| compound | symmetry | case | experiment | theory | remark | result |
|---|---|---|---|---|---|---|
| Mo | Im-3m | neutral Mo vacancy, 32-atom cell | - | GGA-PBE | - | density of electronic states g(E) within roughly 0.4 eV on either side of the Fermi level 0.647 states/eV per atom |
| rhombohedral Mg2AsCl | R3m, No. 160 | - | - | HSE | - | theoretical minimum direct band gap 0.654 eV |
| orthorhombic ordered Sn0.5Ge0.5O2 | Cmmm, No. 65 | neutral O monovacancy (next to 2 Ge and 1 Sn), 24-atom supercell, referenced to the pure elements | - | LAK | doubtful: it includes the strain energy of another functional's geometry | E_f 4.61 eV |
| rhombohedral ordered In0.6Al0.4P0.8As0.2 | R3m, No. 160 | - | - | LDA | - | mh* (harmonic average over directions) 0.192 m_0; VRH shear modulus G 36.41 GPa; Young's modulus (Voigt–Reuss–Hill average) 93.98 GPa; second-order elastic constant C11 130.3 GPa; second-order elastic constant C12 50.16 GPa |
| cubic CaAu2Cd | Fm-3m, No. 225 | - | - | r²SCAN | - | density of electronic states g(E) within roughly 0.2 eV on either side of the Fermi level 0.368 states/eV per atom; ⟨vF⟩ 9.513 10⁵ m/s |
| monoclinic In2GeSiO7 | Cm, No. 8 | Al atom occupying a Ge lattice site, substitution level 1/4 | - | GGA-PBEsol | - | M_tot per cell 1 μB; maximum site-projected spin moment 0.326 μB |
| orthorhombic CdSeO3 | Pnma, No. 62 | Sb atom occupying a Se lattice site, x_Sb = 12.5% | - | PBE+D3(BJ) | - | M_tot per cell 1 μB; maximum site-projected spin moment 0.417 μB |
| orthorhombic ordered Sn0.5Ge0.25Si0.25O2 | Cmmm, No. 65 | - | - | GGA-PBE | - | theoretical largest energy gap near the Fermi level 1.099 eV; theoretical energy of the lowest unoccupied state relative to the highest occupied state 1.099 eV |
| monoclinic ordered W0.375Mo0.625N | Cm, No. 8 | - | - | r²SCAN | - | unit-cell edge length a 10.03 Å; unit-cell parameter b 5.717 Å; cell parameter along the c axis 5.644 Å |
| SnPtS2TeSe | - | sheet | - | GGA-PBEsol | - | VBM depth below vacuum 4.96 eV |
| tetragonal Nb4CN2 | I-4m2, No. 119 | neutral Nb monovacancy (5-fold site), 35-atom supercell, referenced to the pure elements | - | MACE-MPA-0 (machine-learned potential) | - | E_f 2.32 eV |
| ZrGeO4 | I-4m2 | (100) surface, 5.7 Å film | - | HSE | - | theoretical minimum direct band gap 4.440 eV |
| In | Im-3m | (110) surface, 15.7 Å film | - | GGA-PBE | doubtful | density of electronic states g(E) within roughly 0.2 eV on either side of the Fermi level 0.565 states/eV per atom |
| monoclinic ScGaAl2P4 | Pm, No. 6 | - | - | GGA-PBEsol | - | formation energy per atom -0.57 eV atom⁻¹ |
| trigonal ordered ZrS1.5Se0.5 | P3m1, No. 156 | - | - | revTPSS | doubtful | density of electronic states g(E) within roughly 0.4 eV on either side of the Fermi level 0.267 states/eV per atom |
| wurtzite InP | - | - | InP (F-43m): volume = 25.27 Å³/atom (diffraction) | r²SCAN+D3(BJ)-ATM | - | cell volume per atom 25.5 Å³ per atom |
| trigonal NaCu4S2O2 | P3m1, No. 156 | - | - | MACE-MPA-0 (machine-learned potential) | doubtful: the cell and its end members may not have kept one structure | ΔE_mix vs. P-3m1 NaCu4S4 and P-3m1 NaCu4O4 61.34 meV atom⁻¹ |
| hexagonal TaMoS2Se2 | P-6m2, No. 187 | neutral Se monovacancy, calculated in a cell of 24 atoms | - | PBE+rVV10L | - | density of electronic states g(E) within roughly 0.4 eV on either side of the Fermi level 0.436 states/eV per atom |
| IrPtSi2 | P21/m | - | - | GGA-PBEsol | - | unit-cell edge length a 5.417 Å; unit-cell parameter b 3.544 Å; cell parameter along the c axis 6.028 Å; ρ 12.73 g/cm³; ⟨dNN⟩ 2.405 Å; interaxial angle β in the conventional cell 90.60 ° |
| SnCu | - | (10-10) film, about 11 Å thick, with Pt for the outermost Sn | - | GGA-PBEsol | - | electron work function 4.17 eV |
| Rb2LiRhCl6 | P-3m1 | - | - | BLYP | doubtful: it includes the strain energy of another functional's geometry | formation energy per atom -1.47 eV atom⁻¹ |
| CdI2-type PtO2 | - | free-standing 2D crystal, 4L | - | GGA-PBEsol | - | electron band mass 0.91 m_0 |
| spinel ZnCr2S4 | Fd-3m, No. 227 | - | saturation moment per atom = 0.8571 μB (single crystal, in a saturating field, 1.5 K, pulsed-field magnetisation) | GGA-PBEsol | - | magnetization M 0.85 μB per atom |
| cubic TlCl | Fm-3m, No. 225 | Te atom occupying a Cl lattice site, substitution level 1/16 | - | GGA-PBE | - | M_tot per cell 0.997 μB; maximum site-projected spin moment 0.301 μB |